Calculated properties

Calculations on PtPd2Au (#123) with LDA (remark: without LO-TO splitting) yield a highest-frequency Γ mode without LO–TO splitting of 212 1/cm.
With SG4, we obtain for ZrNiSi (#189) (remark: without LO-TO splitting) a highest-frequency Γ mode without LO–TO splitting of 429 1/cm.
Calculations on C12H32N2Se9 (C2) with rVV10 (remark: without LO-TO splitting) yield a highest-frequency Γ mode without LO–TO splitting of 3202 1/cm.
Calculations on Ag3InAl2Se6 (I-42d) with MACE-MPA-0 (machine-learned potential) (remark: without LO-TO splitting) yield a highest-frequency Γ mode without LO–TO splitting of 347 1/cm.
Calculations on NpAs (#225) with HISS (remark: without LO-TO splitting) yield a highest-frequency Γ mode without LO–TO splitting of 197 1/cm.
With PET-OMAD-S (machine-learned potential), we obtain for RbMgSb (#129) (remark: without LO-TO splitting) a highest-frequency Γ mode without LO–TO splitting of 251 1/cm.
With PET-MAD-S 1.6 (machine-learned potential), we obtain for Pb2MgZnTe4 (#6) (remark: without LO-TO splitting) a highest-frequency Γ mode without LO–TO splitting of 270 1/cm.
With PBEsol, we obtain for LaCoSn (#129) (remark: without LO-TO splitting) a highest-frequency Γ mode without LO–TO splitting of 197 1/cm.
With PBEsol, we obtain for Pb2Mg3SnS6 (#156) (remark: without LO-TO splitting) a highest-frequency Γ mode without LO–TO splitting of 332 1/cm.
With PET-OMAD-S (machine-learned potential), we obtain for AgCu3 (#59) (remark: without LO-TO splitting) a highest-frequency Γ mode without LO–TO splitting of 246 1/cm.
With PBEsol, we obtain for Sc2O3 (R-3) (remark: without LO-TO splitting) a highest-frequency Γ mode without LO–TO splitting of 647 1/cm. Experimentally, Sc2O3 (Ia-3) has a highest zone-centre phonon of 669 cm⁻¹ (powder, Raman).
With PBEsol, we obtain for LuLi6Se8 (#225) (remark: without LO-TO splitting) a highest-frequency Γ mode without LO–TO splitting of 421 1/cm.
Calculations on C22H12N2O2S (#2) (P = 4 GPa) with r2SCAN+D3(BJ) (remark: doubtful: the cell isn't fully relaxed; without LO-TO splitting) yield a highest-frequency Γ mode without LO–TO splitting of 3300 1/cm.
Calculations on WRu4Al3 (#65) with PET-MAD-S 1.6 (machine-learned potential) (remark: without LO-TO splitting) yield a highest-frequency Γ mode without LO–TO splitting of 363 1/cm.
With PET-OMat-S (machine-learned potential), we obtain for SrCaNI (#166) (remark: without LO-TO splitting) a highest-frequency Γ mode without LO–TO splitting of 421 1/cm.
Calculations on C32H26P2O4 (P-1) with rVV10 (remark: without LO-TO splitting) yield a highest-frequency Γ mode without LO–TO splitting of 3154 1/cm.
With PET-OMat-S+D3(BJ) (machine-learned potential), we obtain for GaAl4As2Sb3 (#119) (remark: without LO-TO splitting) a highest-frequency Γ mode without LO–TO splitting of 359 1/cm.
With rVV10, we obtain for CHP5O3 (#9) (remark: without LO-TO splitting) a highest-frequency Γ mode without LO–TO splitting of 2684 1/cm.
Calculations on TiCo2Al5 (#139) with HSE12 (remark: without LO-TO splitting) yield a highest-frequency Γ mode without LO–TO splitting of 403 1/cm.
Calculations on AgAu3In (C2/c) with r2SCAN (remark: without LO-TO splitting) yield a highest-frequency Γ mode without LO–TO splitting of 152 1/cm.
Calculations on YPd2Zn (Pmma) with SevenNet-0 (machine-learned potential) (remark: without LO-TO splitting) yield a highest-frequency Γ mode without LO–TO splitting of 225 1/cm.
Calculations on TaSiC2 (#160) with r2SCAN+rVV10 (remark: without LO-TO splitting) yield a highest-frequency Γ mode without LO–TO splitting of 824 1/cm.
Calculations on FePt6Ag (#123) with SevenNet-l3i5 (machine-learned potential) (remark: without LO-TO splitting) yield a highest-frequency Γ mode without LO–TO splitting of 202 1/cm.
With MACE-MPA-0 (machine-learned potential), we obtain for NiAg2Sn3 (#156) (remark: without LO-TO splitting) a highest-frequency Γ mode without LO–TO splitting of 194 1/cm.
With SevenNet-0 (machine-learned potential), we obtain for MgCd5Se3Te3 (#6) (remark: without LO-TO splitting) a highest-frequency Γ mode without LO–TO splitting of 232 1/cm.
With EAM (force field), we obtain for FeNi5Pd (#44) (remark: without LO-TO splitting) a highest-frequency Γ mode without LO–TO splitting of 295 1/cm.
Calculations on Ni5Cu3 (#65) with PBEsol (remark: without LO-TO splitting) yield a highest-frequency Γ mode without LO–TO splitting of 295 1/cm.
Calculations on Cl (Cmce) with rev-vdW-DF2 (remark: without LO-TO splitting) yield a highest-frequency Γ mode without LO–TO splitting of 451 1/cm. Measurements on it find a highest zone-centre phonon of 540 cm⁻¹ (15 K, Raman spectroscopy).
Calculations on Mo3SSe5 (Cm) with MACE-MPA-0+D3(BJ) (machine-learned potential) (remark: without LO-TO splitting) yield a highest-frequency Γ mode without LO–TO splitting of 393 1/cm.
With PBEsol, we obtain for BaTaP2 (#166) (remark: without LO-TO splitting) a highest-frequency Γ mode without LO–TO splitting of 356 1/cm.
Calculations on Ti8C2N3 (#12) with PET-OMat-S (machine-learned potential) (remark: without LO-TO splitting) yield a highest-frequency Γ mode without LO–TO splitting of 670 1/cm.
With PBEsol, we obtain for FePdAl2 (#123) (remark: without LO-TO splitting) a highest-frequency Γ mode without LO–TO splitting of 427 1/cm.